Simulation summary

1. orthorhombic SrGaF5 [Immm]: PET-MAD-S 1.6 (machine-learned potential) volume per atom 15.8 Å³/atom
2. orthorhombic Zn2HgS2Te [Imm2]: Stillinger-Weber (force field) volume per atom 24.1 Å³/atom
3. monoclinic GeBiSbSe4 [Pm], Pm ordering, 67% unlike pairs: r2SCAN+rVV10 volume per atom 26.7 Å³/atom
4. rhombohedral MgPb3Se2Te2 [R3m]: r²SCAN volume per atom 29.9 Å³/atom
5. orthorhombic La2MnCuSi4 [Amm2]: MACE-MPA-0 (machine-learned potential) volume per atom 19.1 Å³/atom
6. tetragonal Ba2WCuO6 [I4/mmm]: PBEsol volume per atom 13.2 Å³/atom [experiment: Ba2WCuO6 (I4/m): volume 13.37 Å³/atom (diffraction)]
7. tetragonal TiW [I4_1/amd]: r²SCAN volume per atom 16.1 Å³/atom
8. MgTiO3 [R32], R32 order with 75% unlike pairs: MACE-MPA-0 (machine-learned potential) volume per atom 10.5 Å³/atom [experiment: MgTiO3 (R-3): volume 10.25 Å³/atom (diffraction)]
9. Ru2Co4Cu [R3m]: MACE-MPA-0 (machine-learned potential) volume per atom 12.1 Å³/atom
10. orthorhombic Ge2Si3 [Imma]: r²SCAN volume per atom 21.1 Å³/atom
11. ZrTi3Se12 [Cm], +0.5% uniaxial strain along [100]: rev-vdW-DF2 volume per atom 21.9 Å³/atom
12. Zr6PdBi2 [P-62m]: PBEsol volume per atom 22.1 Å³/atom